Calculated properties

Task: estimate the TM result for BaNi3Zn2 in P6/mmm.
Answer: density of states within about 0.2 eV of the Fermi level 0.437 states/eV per atom

Task: estimate the r2SCAN result for Ba2Pd2SiGe5 in Amm2 (+3.6% shear strain between [010] and [100]).
Answer: density of states within about 0.2 eV of the Fermi level 0.351 states/eV per atom and shear stress 0.958 GPa

Q: What does r2SCAN give for Sr₂Rh in Fm-3m?
A: The density of states within about 0.2 eV of the Fermi level is 0.949 states/eV per atom and the mean Fermi velocity is 3.343 10⁵ m/s.

Q: What does TPSS give for Ir2CoCuAl4 in C222?
A: The density of states within about 0.2 eV of the Fermi level is 0.507 states/eV per atom, the spin polarisation near the Fermi level is -56.66 % and the largest spin moment on one atom is 1.148 μB.

Q: What does TPSS give for Co₂GaAl in Fm-3m?
A: The density of states within about 0.2 eV of the Fermi level is 0.563 states/eV per atom and the mean Fermi velocity is 2.766 10⁵ m/s.

Task: estimate the LDA result for Au3Zn2Al in Cmmm (at 10 GPa).
Answer: density of states within about 0.2 eV of the Fermi level 0.207 states/eV per atom

Q: What does PBEsol give for InAl₂P₂Bi in P3m1 (at the lattice parameters of InAl₂P₂Sb)?
A: The density of states within about 0.2 eV of the Fermi level is 0.235 states/eV per atom.

Task: estimate the SCAN+rVV10 result for FeS in P63/mmc.
Answer: density of states within about 0.2 eV of the Fermi level 0.662 states/eV per atom

Task: estimate the LDA result for SrAgZn₂Si₂ in P-3m1.
Answer: density of states within about 0.2 eV of the Fermi level 0.436 states/eV per atom

Q: What does rev-vdW-DF2 give for HfTi3 in Cmcm?
A: The density of states within about 0.2 eV of the Fermi level is 1.170 states/eV per atom.

Task: estimate the OFR2 result for Nb₅Zn in P-62m.
Answer: density of states within about 0.2 eV of the Fermi level 1.268 states/eV per atom

Q: What does r2SCAN give for SrPdCuGe₂ in I-4m2?
A: The density of states within about 0.2 eV of the Fermi level is 0.452 states/eV per atom.

Q: What does r2SCAN give for GeSi₆C in P3m1 (at the lattice parameters of SnSi₆C)?
A: The density of states within about 0.2 eV of the Fermi level is 0.058 states/eV per atom.

Q: What does PBEsol give for KCdI₂Br in P4/mmm?
A: The density of states within about 0.2 eV of the Fermi level is 0.125 states/eV per atom.

Q: What does r2SCAN give for Cu3Co in R-3m?
A: The density of states within about 0.2 eV of the Fermi level is 0.537 states/eV per atom, the mean Fermi velocity is 5.415 10⁵ m/s, the spin polarisation near the Fermi level is -43.89 % and the largest spin moment on one atom is 1.907 μB.

Q: What does r2SCAN give for MgPb5 in P-62m?
A: The density of states within about 0.2 eV of the Fermi level is 0.525 states/eV per atom.

Measurements on unstrained Mn3Ge (Pm-3m) find an ordered moment of 0.87 μB (powder, for Mn, saturation magnetisation per Mn).
Task: estimate the PBEsol+SOC result for L12 Mn₃Ge in Pm-3m (-2% equibiaxial strain in (001)).
Answer: density of states within about 0.2 eV of the Fermi level 1.249 states/eV per atom, largest spin moment on one atom 2.291 μB and largest orbital moment on one atom, in size 0.019 μB

Task: estimate the MS1 result for AlZnSn in P6₃mc.
Answer: density of states within about 0.2 eV of the Fermi level 0.335 states/eV per atom

Task: estimate the r2SCAN result for Cu₂TiP₂ in P-3m1 (at the lattice parameters of Cu₂HfP₂).
Answer: density of states within about 0.2 eV of the Fermi level 0.206 states/eV per atom

Task: estimate the LDA result for Ti₃Te₂ in I4/mmm.
Answer: density of states within about 0.2 eV of the Fermi level 0.833 states/eV per atom

Q: What does r2SCAN give for Sc3Cu2Zn in P4/mmm (+0.5% uniaxial strain along [110])?
A: The density of states within about 0.2 eV of the Fermi level is 0.628 states/eV per atom, the energy relative to the unstrained cell is 0.245 meV/atom and the uniaxial stress, positive in tension is 0.607 GPa.

Task: estimate the r2SCAN result for Au₂AgZn₄ in R-3m (at the lattice parameters of Au₂CuZn₄).
Answer: density of states within about 0.2 eV of the Fermi level 0.243 states/eV per atom

Task: estimate the HSE06 result for Ta3Au2 in I4/mmm.
Answer: density of states within about 0.2 eV of the Fermi level 0.457 states/eV per atom

Q: What does TPSS give for VNi2Si2 in I4/mmm?
A: The density of states within about 0.2 eV of the Fermi level is 0.390 states/eV per atom, the spin polarisation near the Fermi level is -44.95 % and the largest spin moment on one atom is 0.869 μB.

Task: estimate the PBEsol result for La4PAsSb2 in P2/m.
Answer: density of states within about 0.2 eV of the Fermi level 0.149 states/eV per atom

Task: estimate the TM result for Hf2MoCu in P4/mmm (on the lattice of Hf2MoPt).
Answer: density of states within about 0.2 eV of the Fermi level 0.906 states/eV per atom and mean Fermi velocity 3.928 10⁵ m/s

Q: What does HSE06 give for TaAl₂ in Cmcm?
A: The density of states within about 0.2 eV of the Fermi level is 0.244 states/eV per atom.

Task: estimate the revTPSS result for Ca₂PdAu in Fm-3m.
Answer: density of states within about 0.2 eV of the Fermi level 0.449 states/eV per atom and mean Fermi velocity 7.076 10⁵ m/s

Q: What does HSE03+SOC give for SrCa₃Zn₂ in P4/mmm?
A: The density of states within about 0.2 eV of the Fermi level is 0.697 states/eV per atom.

Q: What does PBEsol give for Ba₂TaO₄ in I4/mmm (under an applied pressure of 4 GPa)?
A: The density of states within about 0.2 eV of the Fermi level is 0.283 states/eV per atom.

Task: estimate the r2SCAN result for MnIr₂ in Cmmm (+3.6% [010] uniaxial strain).
Answer: density of states within about 0.2 eV of the Fermi level 0.939 states/eV per atom, spin polarisation near the Fermi level 53.12 % and largest spin moment on one atom 3.528 μB

Q: What does HISS give for Ti₂W in I4/mmm?
A: The density of states within about 0.2 eV of the Fermi level is 1.016 states/eV per atom and the mean Fermi velocity is 3.001 10⁵ m/s.